Calculated properties

| crystal | space group | system | theory | remark | result | experiment |
|---|---|---|---|---|---|---|
| ordered chalcopyrite zinc tin diphosphide | - | +2.4% (100) biaxial strain | GGA-PBEsol | - | minimum optical phonon frequency ω_min at the Γ point (imaginary modes negative) 81.12 cm^-1; average κL at 300 K 33.91 W/(m K); basal-plane (⊥ c) lattice thermal conductivity at T = 300 K 33.05 W/(m K); c-axis phonon thermal conductivity κph at T = 300 K 35.64 W/(m K); direction-averaged lattice contribution to the thermal conductivity at 300 K with every element isotopically pure 38.58 W/(m K) | unstrained ZnSnP2 (I-42d): thermal conductivity = 4.2 W/(m K) (polycrystal, 300 K, flash thermal diffusivity) |
| gamma-GaSe | R3m | +1.5% shear strain between [11-20] and [1-100] | PET-OMAD-S+D3(BJ) (machine-learned potential) | without LO-TO splitting | maximum zone-center phonon frequency (no LO-TO splitting) 307 cm^-1 | unstrained GaSe (γ, R3m): highest zone-centre phonon = 307.4 cm⁻¹ (single crystal, 298 K, A1 mode, Raman scattering) |
| ordered Zr0.75Ti0.25Se2 | No. 166 | - | HSE06+D3(BJ) | - | calculated bandgap 0.60 eV | - |
| MgLi2SnSe3Te | Cm | - | GGA-PBEsol | - | formation enthalpy -0.83 eV per atom | - |
| WV | No. 221 | - | r²SCAN | - | cell volume per atom 14.4 Å³ per atom | - |
| ordered Hf0.5Zr0.5Mo2 | No. 216 | - | MS2 | - | cell volume per atom 17.9 Å³ per atom | - |
| Sr5Mg | No. 155 | - | r²SCAN | - | lattice parameter along the a axis 7.142 Å; cell parameter along the c axis 20.31 Å; D_calc 2.568 g/cm³; average nearest-neighbour interatomic distance 4.082 Å | - |
| dizirconium silicide | No. 140 | in the unit cell of Zr2Ge | TM | - | DOS within ~0.2 eV of EF 0.526 states/eV per atom | - |